At the DFT-r2SCAN level, Cu substituting for Rh (site 4 of 4) in Ru3Rh4Co7 [P3m1] (8.33% Cu) shows a cell length a of 2.623 Å, a lattice parameter c of 28.97 Å, an average of the 12 shortest interatomic distances from the doping site of 2.621 Å and a ΔV/V (per-atom volumes) of -0.444 %.
At the DFT-HSE06 level, the (11-20) face of rhombohedral Sr$_3$Ni$_3$Ga$_4$ [R3m] (15.4 Å slab) shows a density of states within about 0.2 eV of the Fermi energy of 0.367 states/eV per atom.
At the DFT-r2SCAN level, cubic FePt$_6$Cu [Fm-3m] (remark: not the ground state) shows a cell length a of 7.749 Å.
According to PET-MAD-S 1.6 (machine-learned potential), trigonal NbMo$_2$ [P-3m1] (remark: without LO-TO splitting) has an ω$_{max}$(Γ) of 206 1/cm.
According to DFT-PBEsol, In substituting for Zn in Cu2ZnSiS4 [Pmn21] (1 in 4) has a net μ$_{spin}$ per cell of 0.926 μB and a maximum spin magnetic moment on a single atom of 0.206 μB.
At the DFT-HSE06 level, the (100) surface of ZnGeO3 [Pnma] (7.6 Å film) shows an average nearest-neighbor distance of 1.856 Å, a slab thickness between the outermost nuclei of 7.130 Å and a minimum atomic pair distance r$_{min}$ of 1.763 Å.
At the sX-LDA level, a sheet of CdAlCl4 [P-1] (1 layer) shows a valence band maximum below the vacuum level of 6.99 eV.
According to DFT-PBEsol, the (11-20) face of trigonal HfZr$_2$SiC$_4$ [P3m1] (3.4 Å slab) has a computed min. direct gap of 1.056 eV.
At the DFT-PBEsol level, a thin (101)-oriented layer of PtSi (approx. thickness 8 Å, Co instead of the outermost Pt) shows a computed E$_g$ of 0.00 eV.
According to DFT-PBEsol, Al substituting for Hg in Ag2HgGeTe4 [I-4] (1 in 4) has an energy of substitution of -0.35 eV.
At the HSEsol level, a thin (100)-oriented layer of ZrVSb (thickness ≈ 8 Å, indices referred to the ordered cell) shows a work function Φ of 4.24 eV.
According to DFT-r2SCAN, the (10-10) face of trigonal Mg$_6$Pt$_2$Ag [P-3m1] (8.0 Å slab) (remark: doubtful) has a density of states within about 0.2 eV of the Fermi energy of 0.352 states/eV per atom.
At the DFT-HSE06 level, an iron-on-ruthenium substitution in cubic La$_5$Ru$_3$Al$_2$ [I2$_1$3] (1 in every 12 substituted) shows a net μ$_{spin}$ per cell of 2 μB and a maximum spin magnetic moment on a single atom of 2.712 μB.
When ZrS2 (P-3m1) is measured, the ionisation energy is 6.9 eV (single crystal, (001) face, photoemission threshold). According to HISS, the (100) face of monoclinic ZrS$_2$ [P2$_1$/m] (4.8 Å slab) has a valence band maximum below the vacuum level of 6.91 eV.
At the DFT-PBEsol level, rhombohedral V$_2$Pd$_2$C [R-3m] shows a bulk elastic modulus of 215 GPa.
According to DFT-r2SCAN, a neutral hydrogen interstitial defect in tetragonal Pt$_4$Si [P4/nmm] (periodic cell with 40 atoms) has a maximum host-atom displacement of 0.038 Å.
At the DFT (LDA) level, trigonal SrMgAu$_2$Ge$_2$ [P-3m1] shows a formation energy of -0.59 eV atom⁻¹.
According to SCAN+rVV10, the (101) face of tetragonal CrSi [P4/nmm] (10.3 Å slab) has a density of states within about 0.2 eV of the Fermi energy of 0.393 states/eV per atom.
At the DFT-HSE06 level, neutral antisite silicon on the palladium sublattice (11-fold site) in hexagonal BaPd$_6$Si$_4$ [P-6m2] (periodic cell with 33 atoms) shows a density of states within about 0.4 eV of the Fermi energy of 0.337 states/eV per atom.
At the DFT-PBEsol level, the (100) face of tetragonal FeCoPd$_2$ [I4/mmm] (3.7 Å slab) (remark: doubtful: the result may have an error that comes from the set-up or the analysis) shows a maximum spin magnetic moment on a single atom of 3.154 μB.
At the r²SCAN+rVV10 level, Ca2CoCuN2 [Pmmm] shows a computed width of the largest electronic gap close to E$_F$ of 0.431 eV and a computed energy gap between occupied and unoccupied states of 0.431 eV.
According to DFT (LDA), the (100) face of tetragonal LaSnSe [I4/mmm] (4.2 Å slab) (remark: doubtful: it includes the strain energy of another functional's geometry) has a surface energy σ of 0.84 J/m^2.
According to HISS+SOC, the (100) face of tetragonal Zr$_2$AuAl$_2$ [P4/mbm] (13.1 Å slab) has a density of states within about 0.2 eV of the Fermi energy of 0.313 states/eV per atom.
At the DFT-r2SCAN level, a nickel-on-cobalt substitution in cubic Cs$_2$CoF$_6$ [Fm-3m] (1 in every 4 substituted) shows a density of states within about 0.4 eV of the Fermi energy of 0.086 states/eV per atom, an electron spin polarization in an energy window around E$_F$ of -23.68 %, a net μ$_{spin}$ per cell of 15 μB and a maximum spin magnetic moment on a single atom of 3.451 μB.